compound & space group & measured & functional & remark & highest zone-center phonon [cm-1] \\
\hline
La2Zn2O5 & Pnma & - & DFT (r2SCAN) & without LO-TO splitting & 613 \\
Tb(SeO3)Cl & Pnma & - & hybrid DFT (HSE06) & without LO-TO splitting & 904 \\
MgHgZn$_{2}$Se$_{4}$ & I$\bar{4}$2m, #121 & - & r²SCAN+rVV10 & without LO-TO splitting & 314 \\
Hf$_{2}$GeSiO$_{8}$ & I$\bar{4}$, #82 & - & hybrid DFT (HSE06) & without LO-TO splitting & 870 \\
AsO2 & Pnma & - & r²SCAN+rVV10 & without LO-TO splitting & 934 \\
GaTaO$_{4}$ (gallium tantalate) & Pnc2, #30 & - & DFT (r2SCAN) & without LO-TO splitting & 866 \\
ordered inverse spinel magnesium orthotitanate & - & Mg2TiO4 (alloy, Fd-3m): highest zone-centre phonon = 728 cm⁻¹ (Raman spectroscopy) & hybrid DFT (HSE06) & without LO-TO splitting & 743 \\
MgNi$_{4}$O$_{8}$ & R$\bar{3}$m, #166 & - & r²SCAN+U & without LO-TO splitting & 661 \\
X2-scandium oxyorthosilicate & - & - & DFT (r2SCAN) & without LO-TO splitting & 1015 \\
AlSiCN & P3m1, #156 & - & hybrid DFT (HSE06) & without LO-TO splitting & 814 \\
rhombohedral lanthanum tungsten nitride & - & - & hybrid DFT (HSE06) & without LO-TO splitting & 1014 \\
Sr$_{2}$Al$_{6}$O$_{11}$ & Pnnm, #58 & - & DFT (r2SCAN) & without LO-TO splitting & 966 \\
PuNbO$_{4}$ & C2/c, #15 & - & DFT (r2SCAN) & without LO-TO splitting & 747 \\
G-lanthanum disilicate & P2$_{1}$/c, #14 & - & DFT (r2SCAN) & without LO-TO splitting & 1090 \\
Ca3Ga3TaSi2O14 & P321 & - & DFT (r2SCAN) & without LO-TO splitting & 997 \\
Ag$_{2}$Te$_{4}$O$_{11}$ & P$\bar{1}$, #2 & - & DFT (r2SCAN) & without LO-TO splitting & 776 \\
Ca$_{2}$V$_{2}$O$_{7}$ (calcium pyrovanadate) & P$\bar{1}$, #2 & - & DFT (r2SCAN) & without LO-TO splitting & 945 \\
CdIn$_{2}$GeN$_{4}$ & Pmn2$_{1}$, #31 & - & DFT (r2SCAN) & without LO-TO splitting & 714 \\
Sc$_{2}$O$_{3}$ (scandium oxide) & R$\bar{3}$c, #167 & Sc2O3 (Ia-3): highest zone-centre phonon = 669 cm⁻¹ (powder, Raman) & DFT (r2SCAN) & without LO-TO splitting & 649 \\
Y$_{5}$Ru$_{2}$O$_{12}$ & C2/m, #12 & - & DFT (r2SCAN) & without LO-TO splitting & 733 \\
alpha-zinc orthovanadate & - & - & DFT (r2SCAN) & without LO-TO splitting & 899 \\
La$_{2}$MgO$_{2}$Se$_{2}$ & P$\bar{4}$m2, #115 & - & DFT (r2SCAN) & without LO-TO splitting & 482 \\
Sc$_{2}$GeO$_{5}$ & C2/c, #15 & - & hybrid DFT (HSE06) & without LO-TO splitting & 858 \\